compound	space group	case	method	result	observed
AgNb3F18	R-3	-	r2SCAN+rVV10	ΔE_f -2.95 eV atom⁻¹	-
anti-K2NiF4-type Ba4Sb2O	-	-	HSE06	theoretical direct band gap 1.19 eV	-
TcSi15N31F	R3	-	r²SCAN	bulk modulus B_0 332 GPa	-
alpha-sodium thioantimonate	-	-	the study of doping limits (r2SCAN+rVV10, against HSE06's band edges)	CBM energy minus n-type Fermi-level pinning energy 0.84 eV	-
LaPtAuSn2	P2_1/m	(1 1 0) surface	r²SCAN	E_vac − E_F 3.89 eV	-
SrAg2GeS4	I222	-	r²SCAN	magnetic moment 0.00 μ_B/atom	-
Cu2ZnSiSe4 (copper zinc silicon selenide)	Pna2_1	-	HSE06	average volume per atom 21.6 Å3/atom	-
kusachiite (copper bismuth oxide)	-	-	r2SCAN+U	average volume per atom 15.1 Å3/atom	volume = 14.96 Å³/atom (30 K, diffraction)
LiCr2Mo3O12	P-1	-	HSE06	ΔE_f -2.07 eV atom⁻¹	-
Cs12Ag5BiCuV5Te20Se4	F222	neutral missing Ag atom, in the silver-rich limit	r2SCAN+rVV10	E_f 1.07 eV	-
Mg(BF4)2 (magnesium tetrafluoroborate)	C2/m	-	HSE06	theoretical direct band gap 11.02 eV	-
CsNi20N4	Cmmm	-	r²SCAN	average volume per atom 13.1 Å3/atom	-